## RbNaSnO3 (C2/c)
DFT-r2SCAN results
volume: 16 Å³ per atom

## Au2CNV6 (P4/mmm)
DFT-r2SCAN results
volume: 13 Å³ per atom

## MnTi3 (Immm)
DFT-r2SCAN results
volume: 15 Å³ per atom

## Fr2Rb2CdSb2 (R-3m)
r2SCAN+rVV10 results
volume: 53 Å³ per atom

## CoNi3Zr4 (Pmm2)
DFT-r2SCAN results
volume: 16 Å³ per atom

## C6H6CuN2O4 (C2/c)
r2SCAN+rVV10 results
volume: 10 Å³ per atom
expt.: volume 10.01 Å³/atom (295 K, diffraction)

## Ni7Y2 (R-3m)
DFT-r2SCAN results
volume: 14 Å³ per atom

## Y2Pd2B2CN (P4mm)
DFT-r2SCAN results
volume: 13 Å³ per atom

## La3Ag4In4 (Immm)
DFT-r2SCAN results
volume: 25 Å³ per atom

## BaCu4Se3 (Cmcm)
DFT-r2SCAN results
volume: 20 Å³ per atom

## Al2AsNi8 (Immm)
DFT-r2SCAN results
volume: 12 Å³ per atom

## Ga2Ge5Y4 (P2/m)
DFT-r2SCAN results
volume: 21 Å³ per atom